When CdCsGaP2 (C2/m) is calculated with DFT (r2SCAN), the mean electron effective mass is 0.19 m_e.
We ran DFT-PBEsol on Ti2TaMo5 (P4/mmm) and found that its density of states within about 0.4 eV of the Fermi level is 1.009 states/eV per atom and its energy relative to the I4/mmm order is -1.784 meV/atom.
We ran DFT-PBEsol on RuCo4Si5 (Cmmm) and found that its volume is 11 Å³/atom.
When Cr3Co4Si (I4/mmm) is calculated with PET-OMat-S (machine-learned potential), the formation energy is -0.1 eV/atom.
When ReS4Se2V2 (P3m1) is calculated with v2-sregTM, the density of states within about 0.2 eV of the Fermi level is 0.598 states/eV per atom, the spin polarisation near the Fermi level is -30.28 % and the largest spin moment on one atom is 0.849 μB.
We ran AM05 on HfK2Li2S4 (C2/m) (keeping the K2Li2HfSe4 lattice) and found that its computed band gap is 1.7 eV.
When Hf2VAl (P4/mmm) is calculated with SevenNet-l3i5 (machine-learned potential), the formation energy is -0.2 eV/atom.
We ran MACE-MPA-0 (machine-learned potential) on S12WY6 (R-3) (-1.6% (0001) biaxial strain) and found that its volume is 23 Å³/atom.
When C6H4F4Br2Bi2 (P-1) is calculated with rVV10, the hole mass (harmonic mean over directions) is 1.411 m_e, the shear modulus (Hill average) is 4.14 GPa, the Young's modulus (Hill average) is 11.01 GPa and the Poisson's ratio (Hill average) is 0.330.
In the lab, C12H6N2O2S2 (P21/c) at ambient pressure shows a volume of 11.47 Å³/atom (171 K, diffraction). We ran rVV10 on C12H6N2O2S2 (P21/c) (at 4 GPa) and found that its volume is 10 Å³/atom.
We ran r2SCANh on As2S3 (P21/m) (on the lattice of Sb2S3) (remark: doubtful) and found that its onset of strong absorption (10 per μm) is 1.527 eV.
When Ag8Hf (I4/mmm) is calculated with r2SCAN-L, the density of states within about 0.2 eV of the Fermi level is 0.565 states/eV per atom.
We ran rev-vdW-DF2 on Hf2NbS10Zr2 (P3m1) and found that its density of states within about 0.4 eV of the Fermi level is 0.213 states/eV per atom.
When FePdS2 (P-6m2) is calculated with OFR2, the density of states within about 0.2 eV of the Fermi level is 0.815 states/eV per atom, the mean Fermi velocity is 2.577 10⁵ m/s, the spin polarisation near the Fermi level is -26.06 % and the largest spin moment on one atom is 1.186 μB.
When SeV3 (I-42m) (uniaxial [001] strain of +4.5%) is calculated with PET-MAD-S 1.6 (machine-learned potential), the volume is 14 Å³/atom.
As measured, SrRuO3 (orthorhombic perovskite, Pnma) has a saturation moment per atom of 0.28 μB. We ran hybrid DFT (HSE06) on SrRuO3 (I4/mcm) and found that its net magnetic moment is 0.4 μB/atom.
When C4Cl3CoO4Ge (R3) (on the lattice of C4Cl3CoO4Si) is calculated with DFT (LDA), the computed smallest direct gap is 3.163 eV.
When HgMg5O6 (C2/m) is calculated with DFT (r2SCAN), the mean electron effective mass is 0.34 m_e.
We ran MACE-MPA-0 (machine-learned potential) on Co2NiGa3 (P4/mmm) (-1.5% biaxial strain in the (001) plane) (remark: doubtful: it relaxed to a cell whose proportions differ from the given one's by over 8%) and found that its volume is 12 Å³/atom.
When MnS6Y2Zr (R3) (+0.8% (10-10) biaxial strain) is calculated with DFT-PBEsol, the volume is 22 Å³/atom.
We ran MACE-MPA-0 (machine-learned potential) on Si2Sn3 (R-3m) (-2% (0001) biaxial strain) and found that its volume is 28 Å³/atom.
We ran OFR2 on RhSc5Zn4 (P4/mmm) and found that its computed band gap is 0.0 eV.
We ran r2SCAN+rVV10 on CrF6 (R-3) (+1.5% (11-20) biaxial strain) (remark: doubtful: two programs disagree under rev-vdW-DF2) and found that its volume is 12 Å³/atom.
When Co6Sn5Al (Cmmm) (+2.4% biaxial strain in the (010) plane) is calculated with DFT-PBEsol, the density of states within about 0.4 eV of the Fermi level is 0.672 states/eV per atom, the spin polarisation near the Fermi level is -32.82 %, the largest spin moment on one atom is 0.664 μB, the energy relative to the unstrained cell is 6.475 meV/atom and the mean in-plane stress, positive in tension is 3.130 GPa.
We ran PET-OMat-S (machine-learned potential) on anatase O2Ti (+2% biaxial (001) strain at constant perpendicular cell length) and found that its energy relative to the unstrained cell is 12.96 meV/atom and its mean in-plane stress, positive in tension is 8.370 GPa.
When Sb4Zr5 (P63/mcm) (-1% (11-20) biaxial strain) is calculated with DFT-PBEsol, the density of states within about 0.4 eV of the Fermi level is 0.585 states/eV per atom, the energy relative to the unstrained cell is 2.822 meV/atom and the mean in-plane stress, positive in tension is -2.132 GPa.
When CuEu2H6 (P-3m1) is calculated with DFT (r2SCAN), the density of states within about 0.2 eV of the Fermi level is 0.684 states/eV per atom, the spin polarisation near the Fermi level is 81.03 % and the largest spin moment on one atom is 6.390 μB.
Experimentally, InS (orthorhombic, Pnnm) at ambient pressure has an electron mass of 0.4 m_e. We ran GLLB-SC on InS (P63/mmc) (at 8 GPa) and found that its mean electron effective mass is 0.48 m_e.
When FeO4Rb2 (Cmcm) is calculated with DFT-PBEsol (remark: doubtful), the mean electron effective mass is 3.19 m_e.
When Zr2WCr2Mo (C2/m) is calculated with rVV10 (remark: doubtful: it includes the strain energy of another functional's geometry), the formation energy is -0.1 eV/atom.
We ran DFT (r2SCAN) on CoOF (P41212) (on the lattice of TiOF) and found that its largest spin moment on one atom is 2.989 μB, its density of states within about 0.4 eV of the Fermi level is 0.313 states/eV per atom and its spin polarisation near the Fermi level is 7.18 %.
When AlO (Imm2) is calculated with LAK, the hole mass (harmonic mean over directions) is 1.423 m_e.